Calculated properties

PBEsol gives MnCo5Pt2 (I4/mmm) a near-Fermi-level density of states (DOS, window half-width ≈ 0.4 eV) of 1.275 states/eV per atom, a spin polarization around the Fermi energy of -24.94 %, an arithmetic mean of the Voigt and Reuss shear moduli of 112.4 GPa, a Young's modulus E in the Hill approximation of 287.0 GPa, a maximum zone-centre vibrational frequency of the computational cell of 280.2 cm-1 and a highest spin moment of any atom of 2.793 μ_B.
PBEsol gives CdSe (Fm-3m) (at 0.5 GPa) a near-Fermi-level density of states (DOS, window half-width ≈ 0.2 eV) of 0.315 states/eV per atom, an average electron speed at the Fermi level of 4.292 10⁵ m/s, an arithmetic mean of the Voigt and Reuss shear moduli of 30.79 GPa, a Young's modulus E in the Hill approximation of 81.12 GPa, a single-crystal elastic constant C11 of 129.0 GPa and a single-crystal elastic constant C12 of 46.56 GPa. As measured, CdSe (P63mc) at ambient pressure has a shear modulus of 15.3 GPa and a Young's modulus of 50 GPa.
r2SCAN gives CaAg2S2 (I41/amd) (on the lattice of SrAg2S2) a calculated band-gap energy of 2.34 eV.
PBEsol predicts that CsAlTe2 (C2/c) has a formation enthalpy of -0.81 eV per atom.
PBEsol predicts that Li2AlIrO4 (P2/m) has a static relative permittivity of 18.0.
HSE06 predicts that full-Heusler ScCo2Sn (-1.5% biaxial strain in the (001) plane) (remark: doubtful) has a total energy per atom referenced to zero strain of 4.141 meV per atom and a mean in-plane stress σ∥ (positive = tensile) of -2.681 GPa.
r2SCAN predicts that MgZn4Se5 (I-4m2) (-4.5% biaxial strain in the (001) plane, other dimensions held) has an average nearest-neighbor distance of 2.396 Å, a shortest Mg–neighbor distance in the first coordination shell of 2.476 Å and a first-shell Mg bond distance (max.) of 2.476 Å.
r2SCAN gives FeSi (Pm-3m) (-2% biaxial strain in the (111) plane) an a-axis length of 2.709 Å, a mass density of 7.020 g/cm^3, an average nearest-neighbor distance of 2.325 Å, a shortest Si–neighbor distance in the first coordination shell of 2.325 Å, a first-shell Si bond distance (max.) of 2.408 Å and a lattice strain Δd/d0 of the (111) planes of 1.996 %. In experiments on FeSi (Pm-3m), a = 2.77 Å (film, X-ray diffraction). In experiments on unstrained FeSi (cubic, P213), the density is 6.1 g/cm³ (298 K).
r2SCAN gives MgPbHg2S4 (Cm) a me* of 0.18 m0.
SevenNet-0 (machine-learned potential) gives MgYIr2In2 (P-3m1) (remark: doubtful: it relaxed to a cell whose proportions differ from the given one's by over 8%) a bulk modulus B0 of 109 GPa.
PBEsol predicts that SnSe2 (Fd-3m) has a formation enthalpy of -0.34 eV per atom. Measurements on SnSe2 (P-3m1) find a formation enthalpy of -125 kJ/mol (298 K).
PET-OMat-S (machine-learned potential) gives TlAlPAs (Cc) a frequency of the lowest Γ-point optical mode (negative values denote imaginary frequencies) of 45.43 cm-1.
r2SCAN+D3(BJ)-ATM+SOC gives Lu3GeS2 (P-3m1) (on the lattice of Sc3GeS2) a near-Fermi-level density of states (DOS, window half-width ≈ 0.2 eV) of 0.291 states/eV per atom.
SCAN predicts that ZrTaMoSi6 (P2) has a calculated band-gap energy of 0.00 eV.
DD-r2SCANH gives Au2S (Pn-3m) (+1.6% uniaxial strain along [111]) a calculated direct band gap of 3.242 eV.
PBEsol gives Sc5FeSe6 (P-31m) (remark: not the ground state) an atomic volume of 19.3 Å³ per atom.
HISS+SOC predicts that Re3Si4 (I4/mmm) (at 8 GPa) has an atomic volume of 12.4 Å³ per atom.
HSE06+D3(BJ) predicts that TiSnPtS6 (P3m1) (+1.8% shear strain between [1-100] and [11-20]) has a calculated band-gap energy of 0.76 eV.
optB86b-vdW gives Ba2CuO2F (R-3m) a formation enthalpy of -2.56 eV per atom.
HSE06+D3(BJ) predicts that ScGeSe3 (R-3) (remark: doubtful) has a directionally averaged hole effective mass (harmonic mean) of 0.500 m0.
PBEsol predicts that Sc2AgIn (Fm-3m) has a frequency of the lowest Γ-point optical mode (negative values denote imaginary frequencies) of 69.99 cm-1.
rev-vdW-DF2+U gives Cs2Na2MgZnO4 (C2) (remark: doubtful: it includes the strain energy of another functional's geometry) an enthalpy of mixing ΔH_mix from the C2/c end members CsNaZnO2 and CsNaMgO2 of -0.936 meV per atom.
r2SCAN gives YAl3N4 (Pmm2) a mass density of 3.905 g/cm^3, an average nearest-neighbor distance of 1.941 Å, an a-axis length of 3.248 Å, a b-axis lattice constant of 6.744 Å, a c of 4.386 Å and an average Al-site bond length (4 nearest neighbors) of 1.921 Å.
HSE06+D3(BJ) predicts that SrCl2 (P-3m1) has a calculated band-gap energy of 6.47 eV. Measurements on SrCl2 (Fm-3m) find a band gap of 7.5 eV (Cl K and L2).